compound; symmetry; system; theory; remark; result; observed
ThBi; Pm-3m; -; hybrid DFT (HSE06); -; "average DOS within approximately ±0.2 eV of the Fermi level 0.902 states/eV per atom; average Fermi velocity 4.709 10⁵ m/s; modulus of rigidity (Hill average) 29.52 GPa; Young's modulus (Voigt–Reuss–Hill average) 78.93 GPa; elastic constant C11 116.5 GPa; elastic constant C12 62.61 GPa"; -
Y₄AlAs₅; I4/m, tetragonal; -; DFT (r2SCAN); -; average DOS within approximately ±0.2 eV of the Fermi level 0.063 states/eV per atom; -
Pt3PdSe8; R-3m; on the lattice of Pt3PdS8; HSE06+D3(BJ); -; calculated band gap Eg 0.00 eV; -
NbOs₃; Pm3̄m, cubic; -; hybrid DFT (HSE06); -; "average DOS within approximately ±0.2 eV of the Fermi level 0.805 states/eV per atom; average Fermi velocity 6.218 10⁵ m/s; modulus of rigidity (Hill average) 196.8 GPa; Young's modulus (Voigt–Reuss–Hill average) 500.1 GPa; elastic constant C12 258.1 GPa; elastic constant C44 228.4 GPa"; -
FeSi-type chromium monosilicide; -; (110)-plane biaxial strain: +1.5%; DFT-PBEsol; doubtful: the average over energy may be far from the value at the Fermi level itself, and can even change the other way; average DOS within approximately ±0.2 eV of the Fermi level 1.083 states/eV per atom; -
InAlPBi; P3m1; -; DFT (LDA); -; "average DOS within approximately ±0.2 eV of the Fermi level 0.243 states/eV per atom; average Fermi velocity 3.481 10⁵ m/s"; -
K2CuAuBr6; I4/mmm; -; DFT (r2SCAN); doubtful: the result may have an error that comes from the set-up or the analysis; reflectance (589 nm) 21.02 %; -
hafnium orthosilicate; F4̄3m, cubic; uniaxially strained by -2.4% along [110]; MACE-MPA-0 (machine-learned potential); -; cell volume per atom 23.3 A^3/atom; unstrained HfSiO4 (I41/amd): volume 10.73 Å³/atom (diffraction)